Simulation summary

Compound & Symmetry & Case & Method & Remark & Result & experiment \\
\hline
Al$_{3}$PAs$_{2}$ & P3m1, no. 156 & biaxial ε$_{∥}$ = +1.2%, (0001) plane & GW (G0W0@PBE) & - & theoretical smallest direct gap 2.631 eV & - \\
NaCl-type gallium nitride & - & - & HSEsol & - & theoretical band gap 1.8 eV & GaN (P63mc): band gap = 3.39 eV (bulk) \\
SnSiC$_{2}$ & P3m1, no. 156 & P3m1-type order, 12% pairs of dissimilar atoms & r2SCAN+rVV10 & doubtful: it includes the strain energy of another functional's geometry & ΔE$_{f}$ 0.4 eV per atom & - \\
zirconium nickel zinc germanide Zr$_{2}$Ni$_{2}$ZnGe & Amm2, no. 38 & -2% [010] uniaxial strain & DFT (PBEsol) & - & density of states within about 0.4 eV of the Fermi energy 1.018 states/eV per atom; max. atomic spin moment m$_{s}$ 0.001 μ_B & - \\
intermetallic Co$_{10}$NiIr & P3m1, no. 156 & - & PET-OMat-S (machine-learned potential) & without LO-TO splitting & maximum zone-center phonon frequency (no LO-TO splitting) 287 cm⁻¹ & - \\
zinc-blende CdS & F-43m & - & DFT (PBEsol) & - & VRH Poisson's ratio 0.370; longitudinal wave speed c$_{L}$ in a polycrystal 4.205 km/s; speed of sound (shear waves, polycrystal) 1.912 km/s; Θ$_{D}$ (elastic) 220.0 K & CdS (P63mc): longitudinal speed of sound = 4.25 km/s (single crystal, low temperature, resonant Brillouin scattering), Debye temperature = 215 K (from elastic constants, low-temperature limit, T = 0); CdS (hexagonal, P63mc): Poisson's ratio = 0.38 (293 K, polycrystal average from single-crystal data); CdS (hexagonal, class 6mm, P63mc): transverse speed of sound = 1800 m/s (piezoelectrically stiffened shear mode v4D) \\
intermetallic Rh$_{2}$Co$_{4}$CuAl$_{7}$ & Amm2, no. 38 & - & DFT (PBEsol) & - & cell volume per atom 12 Å3/atom & - \\
Pt$_{2}$Ni$_{2}$GeSi$_{3}$ & Pm, no. 6 & - & r2SCAN meta-GGA & - & theoretical band gap 0.0 eV & - \\
B3 aluminum antimonide & - & - & SevenNet-0+D3(BJ) (machine-learned potential) & - & cell volume per atom 29 Å3/atom & volume = 28.86 Å³/atom (diffraction) \\
hafnium tungsten molybdenum nitride Hf$_{2}$WMo$_{3}$N$_{6}$ & P3m1, no. 156 & -0.8% [0001] uniaxial strain & r2SCAN meta-GGA & - & density of states within about 0.4 eV of the Fermi energy 0.388 states/eV per atom; energy difference ΔE with respect to the unstrained lattice 1.300 meV atom⁻¹; uniaxial stress σ (positive in tension) -4.773 GPa & - \\
cadmium tantalum oxide CdTaO$_{3}$ & Pm-3m, no. 221 & - & SevenNet-0 (machine-learned potential) & - & cell volume per atom 13 Å3/atom & - \\
GeSi5 & C2/m & +1.2% biaxial strain in the (100) plane & DFT (PBEsol) & - & cell volume per atom 21 Å3/atom & - \\
gallium aluminum arsenide Ga$_{2}$AlAs$_{3}$ & Imm2, no. 44 & +3% strain along [010], no Poisson relaxation & PET-OMAD-S (machine-learned potential) & - & energy difference ΔE with respect to the unstrained lattice 7.296 meV atom⁻¹; uniaxial stress σ (positive in tension) 3.336 GPa & - \\
Ga$_{2}$Al$_{2}$AsSb$_{3}$ & R3m, no. 160 & - & DFT-LDA & - & stiffness matrix element C13 29.72 GPa; stiffness matrix element C33 120.7 GPa; stiffness matrix element C44 31.06 GPa; VRH Poisson's ratio 0.253; estimated Vickers hardness (empirical correlation) 5.353 GPa; longitudinal wave speed c$_{L}$ in a polycrystal 4.651 km/s & - \\
collapsed tetragonal Ca122 & - & - & DFT (PBEsol) & - & density of states within about 0.2 eV of the Fermi energy 0.481 states/eV per atom; Drude ħω_p (rms average over x, y and z) 3.187 eV; bare in-plane plasma frequency ω$_{p}$,ab 2.811 eV; c-axis unscreened plasma energy 3.829 eV; mean ρ$_{0}$ × λ over crystal directions 18.50 10⁻¹⁶ Ω m²; ab-plane ρ × λ 22.65 10⁻¹⁶ Ω m² & plasma energy = 1.86 eV (single crystal, in the basal plane, 300 K, ab-plane reflectance) \\
lutetium cobaltite perovskite & Pnma, no. 62 & - & PBE+U & - & cell volume per atom 10 Å3/atom & volume = 10.01 Å³/atom (diffraction) \\
zinc mercury telluride Zn$_{3}$HgTe$_{4}$ & Amm2, no. 38 & Ima2 ordering & MACE-MPA-0 (machine-learned potential) & - & ΔE$_{f}$ -0.4 eV per atom & - \\
ZrWSn2S8 & C2/m & +2.25% shear strain between [010] and [001] & DFT-LDA & - & density of states within about 0.4 eV of the Fermi energy 0.381 states/eV per atom; energy difference ΔE with respect to the unstrained lattice 0.585 meV atom⁻¹; shear stress σ$_{s}$ 0.377 GPa & - \\
scandium nitride (ScN) & P6$_{3}$/mmc, no. 194 & - & DFT-LDA & without LO-TO splitting & maximum zone-center phonon frequency (no LO-TO splitting) 519 cm⁻¹ & ScN (Fm-3m): highest zone-centre phonon = 340.7 cm⁻¹ (film, spectroscopic ellipsometry) \\
tin germanide SnGe & I-4m2, no. 119 & at 4 GPa & DFT-LDA & - & density of states within about 0.2 eV of the Fermi energy 0.396 states/eV per atom; average v$_{F}$ 13.29 10⁵ m/s & - \\
WCS & C2/m, no. 12 & at 7.5 GPa & DFT (PBE) & - & cell volume per atom 12 Å3/atom & - \\
cobalt nickel silicide CoNiSi$_{4}$ & R-3m, no. 166 & - & WC & - & cell volume per atom 13 Å3/atom & - \\
GaGe2SbS5 & - & sheet, on the lattice of ScGe2SbS5 & RPBE & - & theoretical band gap 0.7 eV & - \\
hcp zinc & - & - & DFT (PBE) & - & density of states within about 0.2 eV of the Fermi energy 0.232 states/eV per atom; average v$_{F}$ 12.80 10⁵ m/s & - \\